Computed values

1. MgTe$_2$O$_5$ (Pbcn, #60): HSEsol (remark: of the electrons alone, at long wavelengths) RI 2.00, birefringence Δn 0.126
2. Ba3Sr2Ti5O15 (C2/m), on the r2SCAN structure: r2SCAN with independent particles and HSE06's gap, where absorption reaches 1 per μm (remark: by direct transitions alone, 0.23 eV above the indirect gap) calculated E$_g$ (optical) 3.49 eV [experiment: Ba0.6Sr0.4TiO3 (alloy, Pm-3m): optical gap 3.1 eV (ceramic, UV-vis absorption)]
3. rock-salt lead(II) selenide: revTPSS (remark: without LO-TO splitting) highest Γ-point phonon frequency 54 1/cm [experiment: zone-centre TO phonon 44 cm⁻¹ (300 K)]
4. Zr$_2$InC MAX phase: r2SCAN+D4 bulk modulus B$_0$ 129 GPa [experiment: bulk modulus 127 GPa (MAX phase)]
5. Cs3Cu2I5 (Pnma): LDA (remark: it relaxed far from the starting structure) average volume per atom 37.8 Å³ per atom [experiment: volume 42.61 Å³/atom (diffraction)]
6. chromium(III) oxide chloride (Pmmn, #59): rev-vdW-DF2 bulk modulus B$_0$ 43 GPa [experiment: bulk modulus 29 GPa (orthorhombic FeOCl-type layered ambient phase, single crystal, single-crystal x-ray diffraction in diamond anvil cell)]
7. Bi$_7$O$_5$F$_{11}$ (C2, #5): PBEsol formation enthalpy -2.07 eV per atom
8. chromous chloride (Pnnm, #58): revTPSS calculated direct gap E$_g$^dir 1.25 eV